| Compound | Space group | Case | Theory | Bulk modulus B0 [GPa] | experimental value |
|---|---|---|---|---|---|
| TiWO5 | No. 31 | - | CHGNet 0.3.0 (machine-learned potential) | 146 | - |
| Mn2Ir3Au3 | No. 115 | - | MACE-MPA-0 (machine-learned potential) | 184 | - |
| Ni7Au | No. 225 | - | EAM (force field) | 168 | - |
| CsCl-type LaZn | No. 221 | - | DFT-PBE | 47 | - |
| cubic AlSb | - | - | PET-OMat-S+D3(BJ) (machine-learned potential) | 54 | bulk modulus = 58.2 GPa |
| MgSnO3 | Pm-3m | - | LAK | 174 | - |
| NbW3Si8 | No. 71 | - | PET-OMat-S (machine-learned potential) | 204 | - |
| Fe6GaSn | P-6m2 | - | PET-OMat-S (machine-learned potential) | 115 | - |
| WMoO4 | Cmmm | - | DFT-PBE | 274 | - |
| Sc4InN5 | No. 139 | - | PET-OMat-S+D3(BJ) (machine-learned potential) | 196 | - |
| In2S2Se | No. 9 | - | PET-MAD-S 1.6 (machine-learned potential) | 75 | - |
| Heusler ScAg2In | - | - | PET-OMat-S (machine-learned potential) | 81 | - |
| Pb3Cd2S4Se | No. 160 | - | MACE-MPA-0 (machine-learned potential) | 53 | - |
| ScGaN2 | No. 123 | constrained to the ScInN2 lattice | DFT-PBEsol | 112 | - |
| LaCu3S3 | R-3 | - | MACE-MPA-0 (machine-learned potential) | 66 | - |
| Na2TaNbO6 | No. 148 | - | SevenNet-l3i5 (machine-learned potential) | 129 | - |